Calculated properties

| compound | symmetry | system | method | remark | result | experimental value |
|---|---|---|---|---|---|---|
| Fe3 Re1 (0001) | P6₃/mmc | 4.0 Å slab | r2SCAN | doubtful | DOS near EF (about ±0.2 eV) 1.631 states/eV per atom | - |
| Mo1 O8 Pb2 W1 | I4̄ | - | PBEsol | - | electron effective mass m* 1.08 mₑ | - |
| As1 Mn2 O8 P1 | Amm2 | - | MACE-MPA-0 (machine-learned potential) | - | volume 12.1 Å³/atom | - |
| Na3PaF8 | I4/mmm | Sr substituting for Na (site 1 of 2), 1 in 6 | PBEsol | - | a 5.561 angstrom; cell length c 10.96 angstrom; ⟨dNN⟩ (dopant site, 8-fold coordination) 2.440 angstrom; volumetric strain based on volume per atom 4.852 % | - |
| tetragonal gamma-lithium aluminate (001) | - | 6.3 Å slab | PBEsol | - | IP 6.37 eV | - |
| Ba1 Pb1 (100) | Cmcm | 7.9 Å slab | PBEsol | - | mean NN distance 3.315 angstrom; separation of the film's two opposite outermost atomic planes 5.210 angstrom; shortest interatomic distance 3.030 angstrom | - |
| CsKGe2I6 | R3m | - | PET-MAD-S 1.6 (machine-learned potential) | doubtful: the cell and its end members may not have kept one structure | energy of mixing ΔE_mix (reference states: CsGeI₃ and KGeI₃, both in space group R3m) 1.031 meV/atom | - |
| As4 S3 Se3 | Cm | - | PBE+D4 | - | electron effective mass m* 0.17 mₑ | - |
| Zr6CN5 | P2/m | neutral Zr vacancy (site 3 of 4), 24-atom cell, from the pure elements | PBEsol | - | formation energy 4.85 eV | - |
| TiS (titanium monosulfide) | - | thin (112̄0)-oriented layer, ≈11 Å thick, S → Te substitution at the outermost S sites | PBEsol | - | DOS near EF (about ±0.2 eV) 0.747 states/eV per atom; spin polarization near the Fermi level 8.57 %; maximum site-projected spin moment 0.601 μ_B | - |
| NbNO | I41md | (110) surface, 7.0 Å film | PET-MAD-S 1.6+D3(BJ) (machine-learned potential) | - | surface energy per unit area 1.72 J/m² | - |
| Ag3 Ca3 P2 Sb1 | P6̄2m | - | PET-MAD-S 1.6 (machine-learned potential) | - | elastic tensor component C44 38.34 GPa; maximum phonon frequency at Γ (simulation cell) 251.5 1/cm; Poisson's ratio (Hill) 0.255; isotropic aggregate VP 4.513 km s⁻¹; polycrystalline shear wave velocity 2.587 km s⁻¹; Debye temperature from elastic constants 307.2 K | - |
| rock-salt nickel oxide (110) | - | 5.7 Å slab | optB86b-vdW | doubtful: it includes the strain energy of another functional's geometry | surface energy per unit area 1.12 J/m² | - |
| Pd1 Si1 W1 | Pnma | - | PBE | - | E_form -0.20 eV/atom | - |
| CsLiMoO4 | F-43m | Mg substituting for Li, 1 in 4 | HSE06 | - | computed largest energy gap near the Fermi level 5.577 eV; computed occupied-unoccupied gap 0.000 eV; maximum site-projected spin moment 0.108 μ_B | undoped CsLiMoO4 (F-43m): optical gap = 4.2 eV (single crystal, optical absorption edge) |
| As1 Ga2 P1 | P3m1 | - | PBEsol | - | computed largest energy gap near the Fermi level 0.893 eV; computed occupied-unoccupied gap 0.893 eV | As1 Ga2 P1 (alloy, F-43m): band gap = 2.0 eV (300 K) |
| LaNbO4 | I41/a | (001) surface, 5.9 Å film | PBE0@PBE | - | IP 8.40 eV | - |
| MoPt2Si3 | Pmc21 | Al substituting for Si (next to 2 Mo, 4 Pt and 2 Si), 1 in 12 | MACE-MPA-0 (machine-learned potential) | - | energy of substitution -0.22 eV | - |
| Al2 Ga2 In1 N5 | Cm | - | r2SCAN | - | computed largest energy gap near the Fermi level 2.109 eV; computed occupied-unoccupied gap 2.109 eV | - |
| Al4 Ba1 | I4/mmm | Si_Al (5-fold site), +1.5% biaxial strain in the (001) plane, 1/20 doping | rev-vdW-DF2 | - | DOS near EF (about ±0.4 eV) 0.294 states/eV per atom | - |
| MnCoB2 | Pmn21 | (100) surface, 7.5 Å film | PBEsol | - | surface energy per unit area 3.36 J/m² | - |
| Cd1 Hg1 Mg1 S3 | P3m1 | neutral Hᵢ, calculated in a cell of 24 atoms | PBEsol | - | greatest distance moved by any host atom 0.673 angstrom | - |
| In1 N3 Sc2 (010) | Immm | 9.1 Å slab | PBEsol | - | IP 4.12 eV | - |
| Li4Mg2AuGa | R3m | (11-20) surface, 9.2 Å film | PBE | - | computed VBM–CBM gap 0.00 eV | - |
| Mo1 S4 W1 | Cm | nanosheet, 2 monolayers | LDA | doubtful | IP 5.37 eV | - |
| Fe1 Mn1 V2 (110) | P4/mmm | 6.0 Å slab | PET-OMat-S (machine-learned potential) | - | surface energy per unit area 2.72 J/m² | - |
| edgarbaileyite (Hg₆Si₂O₇) | - | Cd_Hg (site 2 of 2), Cd doping level: 8.33% | PBEsol | - | a 11.90 angstrom; b-axis lattice constant 7.382 angstrom; cell length c 6.130 angstrom; mean dopant–nearest-neighbour distance 2.121 angstrom; volumetric strain based on volume per atom -0.858 % | - |
| Ga2Al3PAs4 | I-4m2 | - | PET-MAD-S 1.6 (machine-learned potential) | - | E_form -0.57 eV/atom | - |
| MoB2 | - | (11-20) film, about 11 Å thick, with Nb for the outermost Mo | PBEsol | - | DOS near EF (about ±0.2 eV) 0.438 states/eV per atom | - |
| As2 Co2 Sr1 (101) | I4/mmm | 7.5 Å slab | PET-OMat-S (machine-learned potential) | - | surface energy per unit area 0.81 J/m² | - |
| Al1 Cu1 (110) | P4/mmm | 11.8 Å slab | LDA | doubtful: it includes the strain energy of another functional's geometry | surface energy per unit area 1.38 J/m² | - |
| Ru2Cu3Al5 | C2/m | (110) surface, 4.0 Å film | BLYP | doubtful: it includes the strain energy of another functional's geometry | surface energy per unit area 1.29 J/m² | - |